First-principles data

Compound  Space group  System  Functional  Remark  Result  experimental value
L12 Pt₃Ti  -  -  PBEsol  doubtful  density of electronic states g(E) within roughly 0.2 eV on either side of the Fermi level 0.363 states/eV per atom  -
rock-salt scandium nitride  -  -  PBE  -  density of electronic states g(E) within roughly 0.2 eV on either side of the Fermi level 0.019 states/eV per atom  -
Tl₃Lu  Pm3̄m, no. 221  -  PW91  doubtful  density of electronic states g(E) within roughly 0.2 eV on either side of the Fermi level 0.500 states/eV per atom; mean magnitude of the group velocity on the Fermi surface 6.871 10⁵ m/s  -
gamma-vanadium dihydride  -  -  PBEsol  -  density of electronic states g(E) within roughly 0.2 eV on either side of the Fermi level 0.453 states/eV per atom; mean magnitude of the group velocity on the Fermi surface 3.555 10⁵ m/s; Drude ħω_p (rms average over x, y and z) 5.169 eV; direction-averaged ρλ 7.051 10⁻¹⁶ Ω m²  -
ordered Hf₀.₅Zr₀.₅NbN₂  Cmmm, no. 65  -  PBEsol  -  density of electronic states g(E) within roughly 0.2 eV on either side of the Fermi level 0.426 states/eV per atom  -
PbH2  P42/mnm  -  PBEsol  -  density of electronic states g(E) within roughly 0.2 eV on either side of the Fermi level 0.139 states/eV per atom  -
ordered Zr₀.₇₅Ti₀.₂₅N  Pm3̄m, no. 221  -  PBE  -  density of electronic states g(E) within roughly 0.2 eV on either side of the Fermi level 0.387 states/eV per atom  -
theta-tantalum nitride  P6̄m2, no. 187  under uniaxial strain of +4.5% in the [0001] direction  r2SCAN+SOC  -  density of electronic states g(E) within roughly 0.2 eV on either side of the Fermi level 0.019 states/eV per atom; energy relative to the unstrained structure 51.26 meV/atom; tension-positive uniaxial stress 33.10 GPa  -
InAg₃  P3̄m1, no. 164  -  PBE  -  density of electronic states g(E) within roughly 0.2 eV on either side of the Fermi level 0.298 states/eV per atom; mean magnitude of the group velocity on the Fermi surface 10.75 10⁵ m/s  -
Al₂CGe  P6₃/mmc, no. 194  -  PBEsol  doubtful  density of electronic states g(E) within roughly 0.2 eV on either side of the Fermi level 0.114 states/eV per atom  -
AlCuRu  I4mm, no. 107  in the NiCuAl lattice  PBE  -  density of electronic states g(E) within roughly 0.2 eV on either side of the Fermi level 0.910 states/eV per atom; mean magnitude of the group velocity on the Fermi surface 3.097 10⁵ m/s  -
YAuGe  P63mc  -  r2SCAN  doubtful  density of electronic states g(E) within roughly 0.2 eV on either side of the Fermi level 0.126 states/eV per atom  -
cobalt monogermanide  Pm3̄m, no. 221  -  LDA  -  density of electronic states g(E) within roughly 0.2 eV on either side of the Fermi level 0.786 states/eV per atom; mean magnitude of the group velocity on the Fermi surface 3.137 10⁵ m/s; spin polarisation near the Fermi level -47.78 %; G_VRH 32.08 GPa; polycrystalline Young's modulus (Hill) 90.91 GPa; elastic stiffness constant C11 222.2 GPa  -
AlB2-type scandium diboride  -  at p = 15 GPa  LDA  -  density of electronic states g(E) within roughly 0.2 eV on either side of the Fermi level 0.292 states/eV per atom; mean magnitude of the group velocity on the Fermi surface 6.198 10⁵ m/s  -
B2 RuV  Pm3̄m, no. 221  -  r2SCAN  -  density of electronic states g(E) within roughly 0.2 eV on either side of the Fermi level 1.486 states/eV per atom; mean magnitude of the group velocity on the Fermi surface 3.237 10⁵ m/s  -
AlPtTi₂  P3m1, no. 156  in the Ti₂CuAl lattice  PBEsol  -  density of electronic states g(E) within roughly 0.2 eV on either side of the Fermi level 0.706 states/eV per atom; Drude ħω_p (rms average over x, y and z) 3.797 eV; Drude plasma frequency for light polarized in the basal plane 4.474 eV; free-carrier plasma energy in the c direction 1.795 eV; direction-averaged ρλ 13.22 10⁻¹⁶ Ω m²; basal-plane resistivity scaling figure of merit (ρ0λ) 9.700 10⁻¹⁶ Ω m²  -
Mo₂W  I4/mmm, no. 139  in the TiMo₂ lattice  PBEsol  -  density of electronic states g(E) within roughly 0.2 eV on either side of the Fermi level 0.559 states/eV per atom; mean magnitude of the group velocity on the Fermi surface 7.302 10⁵ m/s; Drude ħω_p (rms average over x, y and z) 8.227 eV; Drude plasma frequency for light polarized in the basal plane 8.276 eV; free-carrier plasma energy in the c direction 8.129 eV; direction-averaged ρλ 6.511 10⁻¹⁶ Ω m²  -
aluminum  Fm3̄m, no. 225  at p = 6 GPa  PBEsol  -  density of electronic states g(E) within roughly 0.2 eV on either side of the Fermi level 0.373 states/eV per atom; mean magnitude of the group velocity on the Fermi surface 14.65 10⁵ m/s; G_VRH 46.90 GPa; polycrystalline Young's modulus (Hill) 123.1 GPa; elastic stiffness constant C11 160.8 GPa; elastic stiffness constant C12 83.33 GPa  Al (Fm-3m) at ambient pressure: Young's modulus 71 GPa (in tension), C12 60.41 GPa (single crystal, 300 K); Al (fcc, Fm-3m) at ambient pressure: shear modulus 25 GPa (298 K), C11 108 GPa (single crystal, 298 K)
AlMo₂N  P6₃/mmc, no. 194  -  r2SCAN  -  density of electronic states g(E) within roughly 0.2 eV on either side of the Fermi level 0.652 states/eV per atom  -
TiWC  Cmmm, no. 65  -  PBEsol  -  density of electronic states g(E) within roughly 0.2 eV on either side of the Fermi level 0.508 states/eV per atom; Drude ħω_p (rms average over x, y and z) 4.553 eV; direction-averaged ρλ 10.95 10⁻¹⁶ Ω m²  -
hexagonal palladium monotelluride  -  -  r2SCAN  -  density of electronic states g(E) within roughly 0.2 eV on either side of the Fermi level 0.471 states/eV per atom; mean magnitude of the group velocity on the Fermi surface 5.934 10⁵ m/s; free-carrier plasma energy in the c direction 6.558 eV; direction-averaged ρλ 10.55 10⁻¹⁶ Ω m²; basal-plane resistivity scaling figure of merit (ρ0λ) 13.32 10⁻¹⁶ Ω m²; ρ × λ parallel to the c axis 7.446 10⁻¹⁶ Ω m²  -
W₃Si  Pm3̄n, no. 223  in the Cr₃Si lattice  PBEsol  -  density of electronic states g(E) within roughly 0.2 eV on either side of the Fermi level 0.315 states/eV per atom  -
face-centered cubic platinum  -  strained +1.2% in shear between [110] and [001]  BLYP  -  density of electronic states g(E) within roughly 0.2 eV on either side of the Fermi level 2.060 states/eV per atom; mean magnitude of the group velocity on the Fermi surface 3.648 10⁵ m/s; Drude ħω_p (rms average over x, y and z) 7.872 eV; direction-averaged ρλ 3.896 10⁻¹⁶ Ω m²; energy relative to the unstrained structure 0.151 meV/atom; σ_shear 0.388 GPa  unstrained Pt (fcc, Fm-3m): plasma energy 5.15 eV (optical)
rock-salt NbC  Fm-3m  -1.6% biaxial strain in the (001) plane  revPBE  -  density of electronic states g(E) within roughly 0.2 eV on either side of the Fermi level 0.362 states/eV per atom; mean magnitude of the group velocity on the Fermi surface 8.121 10⁵ m/s; energy relative to the unstrained structure 13.43 meV/atom; mean in-plane stress σ∥ (positive = tensile) -12.23 GPa  -
fcc copper  -  -  PBEsol  -  density of electronic states g(E) within roughly 0.2 eV on either side of the Fermi level 0.299 states/eV per atom; mean magnitude of the group velocity on the Fermi surface 10.86 10⁵ m/s; G_VRH 60.02 GPa; polycrystalline Young's modulus (Hill) 160.9 GPa; elastic stiffness constant C11 208.9 GPa; elastic stiffness constant C12 147.4 GPa  shear modulus 48.3 GPa (fcc), Young's modulus 117 GPa (hard temper), C11 166.1 GPa (fcc, single crystal, 298 K), C12 122.5 GPa (fcc, single crystal, 298 K)
D022 Ga₃Nb  -  ε_biax = +1.5% in the (001) plane, all other strains zero  r2SCAN  -  density of electronic states g(E) within roughly 0.2 eV on either side of the Fermi level 0.140 states/eV per atom; Drude ħω_p (rms average over x, y and z) 2.104 eV; free-carrier plasma energy in the c direction 2.158 eV; direction-averaged ρλ 52.29 10⁻¹⁶ Ω m²; basal-plane resistivity scaling figure of merit (ρ0λ) 58.69 10⁻¹⁶ Ω m²; ρ × λ parallel to the c axis 42.93 10⁻¹⁶ Ω m²  -
CdTi₂  I4/mmm, no. 139  -  PBEsol  -  density of electronic states g(E) within roughly 0.2 eV on either side of the Fermi level 0.631 states/eV per atom; mean magnitude of the group velocity on the Fermi surface 2.872 10⁵ m/s; Drude ħω_p (rms average over x, y and z) 3.382 eV; Drude plasma frequency for light polarized in the basal plane 3.476 eV; free-carrier plasma energy in the c direction 3.185 eV; direction-averaged ρλ 16.25 10⁻¹⁶ Ω m²  -
Zn₂CaSb₂  P3̄m1, no. 164  at p = 1.5 GPa  LDA  -  density of electronic states g(E) within roughly 0.2 eV on either side of the Fermi level 0.047 states/eV per atom  -
ordered Ga₀.₅In₀.₅Sb  C222, no. 21  -  MS2  -  density of electronic states g(E) within roughly 0.2 eV on either side of the Fermi level 0.375 states/eV per atom; mean magnitude of the group velocity on the Fermi surface 11.01 10⁵ m/s  -
C15 W₂Hf  -  -  PBEsol  -  density of electronic states g(E) within roughly 0.2 eV on either side of the Fermi level 0.415 states/eV per atom; Drude ħω_p (rms average over x, y and z) 4.738 eV; direction-averaged ρλ 14.58 10⁻¹⁶ Ω m²  -
Ga₂NP  P3m1, no. 156  in the Al₂NP lattice  LDA  -  density of electronic states g(E) within roughly 0.2 eV on either side of the Fermi level 0.079 states/eV per atom  -
ZrVC  R3m  on the lattice of ZrTiC  LDA  -  density of electronic states g(E) within roughly 0.2 eV on either side of the Fermi level 0.907 states/eV per atom; mean magnitude of the group velocity on the Fermi surface 2.748 10⁵ m/s  -